[AM05] Mn2FeZn (P4/mmm): formation enthalpy = 0.15 eV per atom
[DFT (r2SCAN)] Sc3HfNb2P6 (C2/m): formation enthalpy = -1.36 eV per atom
[r²SCAN+rVV10] HfPt2Se5Te (Cm): formation enthalpy = -0.73 eV per atom
[SCAN] ordered SrMg0.5Zn0.5 (P4/mmm): formation enthalpy = -0.12 eV per atom
[hybrid DFT (HSE06)] ordered Y2As0.5Sb0.5Bi (Cmmm): formation enthalpy = -1.34 eV per atom
[PET-OMat-S (machine-learned potential)] ordered Ba0.5Ca0.5As6 (Pm): formation enthalpy = -0.16 eV per atom
[DFT-LDA] Fe6Al3VSi2 (Cmmm) (remark: doubtful: it includes the strain energy of another functional's geometry): formation enthalpy = -0.62 eV per atom
[PET-OMat-S (machine-learned potential)] CaAu3SnGe (P-6m2): formation enthalpy = -0.27 eV per atom
[MACE-MPA-0 (machine-learned potential)] La2Co4ZnGe3 (P-4m2): formation enthalpy = -0.48 eV per atom
[DFT-LDA] A15 V3Ga: formation enthalpy = -0.21 eV per atom
[DFT (r2SCAN)] ordered In0.6Al0.4Sb (R3m): formation enthalpy = -0.24 eV per atom
[DFT (PBEsol)] ordered Cd0.5Zn0.5Te (P-4m2): formation enthalpy = -0.38 eV per atom
[SevenNet-0+D3(BJ) (machine-learned potential)] BaMgPO4F (C2/c): formation enthalpy = -3.02 eV per atom
[DFT (r2SCAN)] BaMgCu2P2 (P-3m1): formation enthalpy = -0.70 eV per atom
[DFT (PBEsol)] Cu3ZnN (Pm-3m): formation enthalpy = 0.27 eV per atom
[DFT (PBEsol)] HfPdGe (F-43m): formation enthalpy = -0.78 eV per atom
[PET-MAD-S 1.6 (machine-learned potential)] Tl2ZnGeS4 (I-42m): formation enthalpy = -0.64 eV per atom
[SCAN+rVV10] Nb2Pt3 (I4/mmm): formation enthalpy = -0.76 eV per atom
[DFT (PBEsol)] V2AlC (R3m): formation enthalpy = -0.57 eV per atom; vs experiment: V2AlC (P63/mmc): formation enthalpy = -188 kJ/mol, or -0.488 eV per atom (give or take 0.037, at 298 K, from a reaction's equilibrium temperature)
[DFT (PBEsol)] In5AlSb6 (P3m1): formation enthalpy = -0.06 eV per atom
[r²SCAN+SOC] TaNbRu (I4mm): formation enthalpy = -0.29 eV per atom
[SCAN] CaCo2As2 (P-3m1) (remark: doubtful: it includes the strain energy of another functional's geometry): formation enthalpy = -0.52 eV per atom
[DFT (r2SCAN)] BaTeSe2 (P4mm): formation enthalpy = -1.22 eV per atom
[DFT (r2SCAN)] ordered Ta0.5Nb0.5SiC2 (P3m1): formation enthalpy = -0.08 eV per atom
[DFT (r2SCAN)] HgZn5Te6 (P3m1): formation enthalpy = -0.49 eV per atom
[DFT (r2SCAN)] LuAlSi (I41md): formation enthalpy = -0.54 eV per atom
[DFT (r2SCAN)] NbMo2Pt (Ama2): formation enthalpy = -0.23 eV per atom
[r²SCAN+D3(BJ)] CsRbAu2 (P4/mmm): formation enthalpy = -0.30 eV per atom
[SevenNet-0 (machine-learned potential)] Zn2C (P63/mmc): formation enthalpy = 0.84 eV per atom
[hybrid DFT (HSE06)] Y2ScSi6 (P6/mmm): formation enthalpy = -0.47 eV per atom
[DFT (r2SCAN)] Ga3NP2 (Imm2): formation enthalpy = -0.43 eV per atom
[MACE-MPA-0 (machine-learned potential)] ordered In0.25Ga0.25Al0.5Sb (Cm): formation enthalpy = -0.15 eV per atom